Computed values

| formula | space group | case | functional | remark | result | measured |
|---|---|---|---|---|---|---|
| Pb3STe2 | Cmcm | - | DFT (PBEsol) | - | E_form -0.39 eV per atom | - |
| Pd2Au3Ag | C2/m | ε_biax = +0.5% in the (001) plane | EAM (force field) | - | volume 16.2 Å³/atom | - |
| PbSe | Pm-3m | - | LDA (VWN) | doubtful: it includes the strain energy of another functional's geometry | relative energy (rocksalt phase = 0) 210.6 meV/atom | - |
| rock-salt InN | Fm-3m | - | DFT (LDA) | - | Poisson's ratio (Voigt–Reuss–Hill average) 0.246; longitudinal sound speed in the polycrystalline material 6.217 km/s; polycrystalline shear wave velocity 3.611 km/s; Debye characteristic temperature from elastic data 515.2 K | InN (P63mc): Debye temperature 660 K (calorimetric, fit over narrow temperature range, heat capacity Debye fit) |
| anatase TiO2 | I41/amd | -2% biaxial strain in the (110) plane | GFN1-xTB (tight binding) | - | E(ε) − E(0) 5.755 meV/atom; average in-plane stress (σ_xx + σ_yy)/2 (tensile > 0) -4.635 GPa | - |
| Fe3Au3O8 | R32 | -1% biaxial strain in the (0001) plane | CHGNet 0.3.0 (machine-learned potential) | - | volume 13.2 Å³/atom | - |
| ZrSi5Ge6 | P3m1 | - | PET-OMat-S (machine-learned potential) | - | volume 23.0 Å³/atom | - |
| ordered Ga0.5Al0.5As | Cm | ε_biax = +0.8% in the (100) plane | DFT (PBEsol) | - | volume 23.3 Å³/atom | - |
| Ba3ZrNb2O9 | P4/mmm | - | SevenNet-l3i5 (machine-learned potential) | - | Hill shear modulus 76.67 GPa; Young's modulus E in the Hill approximation 197.2 GPa; Poisson's ratio (Voigt–Reuss–Hill average) 0.286; longitudinal sound speed in the polycrystalline material 6.390 km/s; polycrystalline shear wave velocity 3.497 km/s; Debye characteristic temperature from elastic data 473.8 K | - |
| InGa2As2Sb | P3m1 | - | PET-MAD-S 1.6 (machine-learned potential) | - | volume 26.7 Å³/atom | - |
| ordered ZrS1.5Te0.5 | P3m1 | - | optB88-vdW | doubtful: it includes the strain energy of another functional's geometry | E_form -1.45 eV per atom | - |
| Cd4Se2STe | Pmm2 | +3% [100] uniaxial strain, lateral dimensions fixed | DFT (r2SCAN) | - | calculated smallest direct gap 0.869 eV | - |
| PdPtGeSi | Pm | at 7.5 GPa | DFT (LDA) | - | DOS(E_F) 0.245 states/eV per atom | - |
| SiO2 | C2 | - | HSE06@PBE | - | calculated smallest direct gap 7.543 eV | SiO2 (P42/mnm): optical gap 8.75 eV (single crystal, 290 K, optical absorption threshold) |
| La2RuCuSb4 | P-4m2 | - | PET-OMat-S (machine-learned potential) | without LO-TO splitting | highest phonon wavenumber at q = 0 (without LO–TO splitting) 193 cm^-1 | - |
| HfMoO5 | Pm | ε_biax = -1.5% in the (001) plane | PET-OMat-S+D3(BJ) (machine-learned potential) | - | volume 13.3 Å³/atom | - |